Q: What does MACE-MPA-0 (machine-learned potential) give for NiCuAl2 in P-6m2?
A: The bulk modulus is 120 GPa.

Q: What does PET-OMAD-S (machine-learned potential) give for WTaSi2 in P-6m2, #187?
A: The bulk modulus is 197 GPa.

Q: What does MACE-MPA-0 (machine-learned potential) give for TiHfCN in Pmm2, #25?
A: The bulk modulus is 231 GPa.

Task: estimate the HSE06 result for TiIrCoAl in F-43m.
Answer: bulk modulus 200 GPa

Q: What does MACE-MPA-0 (machine-learned potential) give for Ca2SiO4 in P2_1/m, #11?
A: The bulk modulus is 98 GPa.
In experiments on Ca2SiO4 (P21/c), the bulk modulus is 103 GPa (powder).

Q: What does HISS give for La3CoSb in Pm-3m, #221?
A: The bulk modulus is 53 GPa.

Task: estimate the MACE-MPA-0 (machine-learned potential) result for MgCd5ZnTe7 in R3m, #160.
Answer: bulk modulus 34 GPa

Q: What does PBEsol give for Ba4Sn2SeS7 in P1, #1?
A: The bulk modulus is 27 GPa.

Task: estimate the PBEsol result for Ag4Zn in Immm, #71.
Answer: bulk modulus 117 GPa

Q: What does r2SCAN give for Hf6Nb2VIn3 in Cmmm, #65 (remark: doubtful)?
A: The bulk modulus is 116 GPa.

Task: estimate the PBEsol result for KAgF2 in P6_3/mmc, #194.
Answer: bulk modulus 51 GPa

Q: What does PET-OMat-S (machine-learned potential) give for Ga4AlInN4SbP in Cm, #8?
A: The bulk modulus is 103 GPa.

Task: estimate the Hartree-Fock result for CdZnAl2In2O8 in Cm, #8 (remark: doubtful: this method may have relaxed the cell to another structure than the given one).
Answer: bulk modulus 153 GPa

Q: What does PET-OMat-S (machine-learned potential) give for Cu2In3 in P-3m1, #164?
A: The bulk modulus is 59 GPa.

Task: estimate the PBEsol result for BaMgSbF in P4/nmm, #129.
Answer: bulk modulus 42 GPa

Q: What does PBEsol give for Zr4GaC2S in P-6m2, #187?
A: The bulk modulus is 154 GPa.